First-principles data

1. Ba₂CoRuO₆ (space group #12), pH: 7: a Pourbaix diagram (r²SCAN, with tabulated energies of ions and oxides) share of its atoms other than O and H that dissolve or leave as gas at pH 7 and 1.23 V 50 %, volume of the solids with oxygen that it turns into at pH 7 and 1.23 V, over its own 0.5
2. CuMnTeO₆ (space group #34), pH: 7: a Pourbaix diagram (r²SCAN+U, with tabulated energies of ions and oxides) share of its atoms other than O and H that dissolve or leave as gas at pH 7 and 1.23 V 0.0 %, volume of the solids with oxygen that it turns into at pH 7 and 1.23 V, over its own 0.0